Simulation summary

According to PBE0@PBE, NaCl-type SrS has a computed E_g^dir of 4.708 eV. Experiment gives it a smallest direct gap of 4.83 eV (NaCl type, single crystal, 2 K, direct gap at X point).

According to revPBE, Na2O (Fm-3m, cubic) (external pressure of 7.5 GPa) has a computed E_g^dir of 2.658 eV.

At the DFT-r2SCAN level, MgZnO2 (P4/mmm, tetragonal) (+2.4% biaxial strain parallel to (110), zero out-of-plane strain) shows a computed E_g^dir of 3.229 eV. In experiments on MgZnO2 (alloy, P63mc), the band gap is 4.5 eV (film).

According to DFT-PBEsol, CdZnSe2 (R3m, rhombohedral) has a computed E_g^dir of 0.618 eV. When CdZnSe2 (alloy, F-43m) is measured, the band gap is 2.1 eV (experimental value quoted from Adachi's 2009 compilation).

At the HSE06@PBE level, cubic perovskite CsCdF3 (Pm-3m) shows a computed E_g^dir of 6.699 eV.

At the revPBE level, zinc-blende BeS (F-43m) (at 6 GPa) shows a computed E_g^dir of 5.697 eV.

According to GFN1-xTB (tight binding), B2NP (P-4m2, tetragonal) (+3% uniaxial strain parallel to [001]) has a computed E_g^dir of 3.102 eV.

At the DFT-PBEsol level, NaCl shows a computed E_g^dir of 5.019 eV. Measurements on NaCl (Fm-3m) find a band gap of 9.1 eV.

According to HSE06+D3(BJ), Al3PAs2 (P3m1) has a computed E_g^dir of 3.010 eV.

At the DFT (LDA) level, α-cristobalite SiO2 (external pressure of 6 GPa) shows a computed E_g^dir of 5.929 eV. In experiments on SiO2 (P42/mnm) at ambient pressure, the optical gap is 8.75 eV (single crystal, 290 K, optical absorption threshold).

At the GW (G0W0 from PBE) level, antifluorite Rb2Te shows a computed E_g^dir of 3.633 eV.

According to DFT-HSE06, loellingite FeAs2 (external pressure of 5 GPa) has a computed E_g^dir of 1.640 eV.